Mg₅CuNi₂O₈ (P4/mmm) was studied in r2SCAN meta-GGA (remark: doubtful), where its C13 equals 118.8 GPa, its C33 equals 313.3 GPa, its C44 equals 123.0 GPa, its largest on-site spin moment equals 1.687 μ_B, its isotropic Poisson ratio (VRH) equals 0.242 and its longitudinal sound speed in the polycrystalline material equals 8.315 km s⁻¹.

In the lab, CdAl2Se4 (I-4) shows an optical gap of 2.95 eV (assuming a direct transition, at room temperature, by optical transmittance and reflectance, on a single crystal). thiogallate-type cadmium aluminum selenide (+0.8% biaxial strain parallel to (001)) was studied in DFT-LDA, where its theoretical smallest direct gap equals 1.827 eV.

When CsBr (Pm-3m) is measured, the band gap is 7.3 eV. Within HSE06 hybrid DFT, CsCl-type cesium bromide is found to have a theoretical energy band gap of 5.51 eV.

Ga₅P₂As₂Sb (C2) was studied in DFT-LDA (remark: doubtful: it includes the strain energy of another functional's geometry), where its E_f equals -0.30 eV atom⁻¹.

In₃GaAs₃P (P4/mmm) was studied in MACE-MPA-0 (machine-learned potential), where its V/N equals 21.9 Å³ per atom.

Ir3Si2 (P-3m1) (+2% biaxial strain in the (0001) plane, other dimensions held) was studied in r2SCAN+rVV10, where its DOS near EF (about ±0.2 eV) equals 0.204 states/eV per atom.

VSi₂C₃ (Cmc2₁) (56% unlike-species pairs, Cmc21 ordering) was studied in optB86b-vdW, where its magnetic moment per atom equals 0.16 μB per atom.

Mg₂La₂Sb₂As (I4/mmm) was studied in r2SCAN meta-GGA, where its theoretical energy band gap equals 0.00 eV.